| Formula | Space group | System | Functional | Remark | Maximum zone-center phonon frequency (no LO-TO splitting) [cm-1] | measured |
|---|---|---|---|---|---|---|
| Mg4SeTe3 | P-4m2, No. 115 | - | PBEsol | without LO-TO splitting | 290 | - |
| Al4PAsSb2 | P3m1, No. 156 | - | PET-MAD-S 1.6 (machine-learned potential) | without LO-TO splitting | 418 | - |
| TaCu | Pm-3m, No. 221 | - | PBEsol | without LO-TO splitting | 152 | - |
| VFe2 | P-3m1, No. 164 | - | PET-OMat-S (machine-learned potential) | without LO-TO splitting | 272 | - |
| delta-TiN | - | -4.5% biaxial strain in the (001) plane, other dimensions held | GFN1-xTB (tight binding) | without LO-TO splitting | 422 | - |
| TaSiC2 | R3m, No. 160 | - | PET-OMAD-S (machine-learned potential) | without LO-TO splitting | 753 | - |
| rock-salt ZnO | - | -1% biaxial strain in the (001) plane | PET-MAD-S 1.6+D3(BJ) (machine-learned potential) | without LO-TO splitting | 303 | unstrained ZnO (P63mc): highest zone-centre phonon = 551.7 cm⁻¹ (single crystal, 10 K, inelastic neutron scattering) |
| Ga2SeS | P-3m1, No. 164 | - | PBE+D3(BJ) | without LO-TO splitting | 336 | GaSe0.5S0.5 (alloy, layered hexagonal, P63/mmc): highest zone-centre phonon = 340 cm⁻¹ (Raman spectroscopy) |
| CuAu-I ordered InGaAs2 | P-4m2 | +2% uniaxial strain along [110] | PBEsol | without LO-TO splitting | 235 | - |
| SnGeSe2 | R-3m, No. 166 | +3.6% uniaxial strain along [11-20] | PBEsol | without LO-TO splitting | 152 | - |
| TaMo3C4 | Pm-3m, No. 221 | - | SevenNet-0 (machine-learned potential) | without LO-TO splitting | 397 | - |
| InAlAsSb | Pmm2, No. 25 | +3.6% uniaxial strain along [001], other dimensions held | PBEsol | without LO-TO splitting | 315 | - |
| Li6SbBi | R-3m | +1% biaxial strain in the (0001) plane, other dimensions held | PBEsol | without LO-TO splitting | 410 | - |
| Cd5Al3 | Amm2, No. 38 | - | PET-OMat-S (machine-learned potential) | without LO-TO splitting | 273 | - |
| PbTiO3 | Amm2, No. 38 | - | SevenNet-l3i5 (machine-learned potential) | without LO-TO splitting | 588 | PbTiO3 (tetragonal perovskite, P4mm): highest zone-centre phonon = 626.8 cm⁻¹ (ceramic, 300 K, unpolarised Raman) |
| Pb3TiO5 | I4/mcm, No. 140 | - | MACE-MPA-0 (machine-learned potential) | without LO-TO splitting | 731 | - |
| L10 NiFe | P4/mmm, No. 123 | +0.5% biaxial strain in the (001) plane | PET-OMat-S (machine-learned potential) | without LO-TO splitting | 282 | - |
| InGaPAs | Pmm2, No. 25 | +0.5% biaxial strain in the (100) plane | PBE | without LO-TO splitting | 303 | - |
| InSbSeTe2 | - | sheet | PBE | without LO-TO splitting | 178 | - |
| GeSi2 | P3m1, No. 156 | -0.8% biaxial strain in the (11-20) plane | Tersoff (force field) | without LO-TO splitting | 523 | - |
| LaH3 | Fm-3m | -0.5% uniaxial strain along [110] | revPBE | without LO-TO splitting | 941 | - |
| Ga5InSb6 | P3m1, No. 156 | - | PET-MAD-S 1.6 (machine-learned potential) | without LO-TO splitting | 221 | - |
| CSi3 | R-3m, No. 166 | - | LDA | doubtful: differences from other cells or methods may come from unequal k-meshes, smearings or other settings; without LO-TO splitting | 666 | - |
| Mo2RuCu | P4mm, No. 99 | - | PBEsol | without LO-TO splitting | 231 | - |